{"formula": "IrSi (iridium monosilicide)", "sg": "P2₁/c", "case": "(001) biaxial strain, ε = +1.2%", "xc": "PET-OMat-S (machine-learned potential)", "average volume per atom [Å^3/atom]": 14, "measured": "unstrained IrSi (Pnma): volume = 13.99 Å³/atom (diffraction)"}
{"formula": "CrN₃Ti₂", "sg": "I4/mmm", "case": "(001) plane strained biaxially by -2.25%, remaining dimensions unchanged", "xc": "LAK", "density of electronic states g(E) within roughly 0.2 eV on either side of the Fermi level [states/eV per atom]": 0.412, "spin polarization near the Fermi level [%]": -2.38, "maximum local spin moment [μB]": 2.522, "energy difference ΔE with respect to the unstrained lattice [meV atom⁻¹]": 20.65, "average in-plane stress (tensile positive) [GPa]": -17.40}
{"formula": "Cl₂ORu", "sg": "Immm", "xc": "PBEsol+DMFT", "calculated bandgap energy [eV]": 0.0}
{"formula": "Pt₃S₃Se₇Ti₂", "sg": "P3m1", "case": "at a pressure of 2 GPa", "xc": "r2SCAN+D3(BJ)", "density of electronic states g(E) within roughly 0.4 eV on either side of the Fermi level [states/eV per atom]": 0.249}
{"formula": "Hf3NbRu3Co", "sg": "Amm2", "xc": "PBEsol", "ΔH_f [eV per atom]": -0.5}
{"formula": "Pb4CdS3Se2", "sg": "I4/mmm", "case": "+1.2% uniaxial strain along [001]", "xc": "PET-OMat-S (machine-learned potential)", "average volume per atom [Å^3/atom]": 28}
{"formula": "Ag₅Ni", "sg": "Cmmm", "xc": "r2SCAN", "calculated bandgap energy [eV]": 0.0}
{"formula": "Hg₄MgSeTe₄", "sg": "Imm2", "xc": "PBEsol", "ΔH_f [eV per atom]": -0.3}
{"formula": "C8H7BrO2", "sg": "P-1", "xc": "LDA", "remark": "doubtful", "harmonic average of the effective mass of holes over crystal directions [mₑ]": 3.685}
{"formula": "Ca3MnBi2O9", "sg": "P-3m1", "xc": "PBEsol", "ΔH_f [eV per atom]": -1.8}
{"formula": "AuSnSr₂", "sg": "Amm2", "xc": "MACE-MPA-0 (machine-learned potential)", "remark": "doubtful: it relaxed to a cell whose proportions differ from the given one's by over 8%", "ΔH_f [eV per atom]": -0.7}
{"formula": "Cs₃O₄Sb", "sg": "Imm2", "xc": "LAK", "ΔH_f [eV per atom]": -1.8}
{"formula": "Ga4Al3P4As3", "sg": "R3m", "xc": "PET-OMAD-S (machine-learned potential)", "lowest zone-center optical phonon frequency (negative if imaginary) [cm-1]": 37.74}
{"formula": "Cd₂SeTe₃Zn₂", "sg": "Pmm2", "xc": "HSEsol", "calculated bandgap energy [eV]": 1.4}
{"formula": "AlLa₄O₁₂Y₃", "sg": "P-1", "case": "(100) biaxial strain, ε = -2.4%", "xc": "HSE06", "calculated bandgap energy [eV]": 6.0}
{"formula": "CdHgMgSe₃", "sg": "C222₁", "xc": "r2SCAN", "average volume per atom [Å^3/atom]": 28}
{"formula": "IrTa₉", "sg": "C2/m", "case": "uniaxial strain ε = +2% along [010]", "xc": "r2SCAN", "density of electronic states g(E) within roughly 0.2 eV on either side of the Fermi level [states/eV per atom]": 0.854, "energy difference ΔE with respect to the unstrained lattice [meV atom⁻¹]": 4.142, "axial stress under uniaxial loading (tensile positive) [GPa]": 3.761}
{"formula": "NiReSn", "sg": "P-42m", "xc": "PBEsol", "ΔH_f [eV per atom]": 0.5}
{"formula": "Br₄LiY", "sg": "P2/m", "xc": "TASK", "remark": "doubtful", "harmonic average of the effective mass of holes over crystal directions [mₑ]": 2.214}
{"formula": "Nb₅Ru", "sg": "P4/mmm", "xc": "SCAN+rVV10", "density of electronic states g(E) within roughly 0.2 eV on either side of the Fermi level [states/eV per atom]": 0.729}
{"formula": "AgAl₆CoCu₂", "sg": "P3m1", "xc": "PET-OMat-S (machine-learned potential)", "B_0 [GPa]": 107}
{"formula": "Al₄AsInSb₄", "sg": "I-4", "case": "at a pressure of 1 GPa", "xc": "r2SCAN", "Debye temperature derived from elastic moduli [K]": 289.1}
{"formula": "AlB2-type MnB2", "sg": "P6/mmm", "xc": "OFR2", "calculated bandgap energy [eV]": 0.0, "measured": "band gap = 0 eV (a metal, no gap)"}
{"formula": "GeNi₅", "sg": "Cmmm", "xc": "LDA", "remark": "doubtful: it includes the strain energy of another functional's geometry", "ΔH_f [eV per atom]": -0.2}